Calculated properties

MoW₃ (Fm3̄m), +2% biaxial strain in the (001) plane, other dimensions held by GGA-PBE (remark: doubtful: the k-mesh, or the interpolation on it, may be too coarse) -> electronic DOS in a window of about ±0.2 eV centered on the Fermi energy 0.524 states/eV per atom, ⟨vF⟩ 5.180 10⁵ m/s
CoV2O4 (I41/amd) by PBE+U -> maximum site-projected spin moment 2.690 Bohr magnetons [experimental value: CoV2O4 (cubic spinel, Fd-3m): ordered moment = 2.89 μB (for Co, 5 K, neutron powder diffraction)]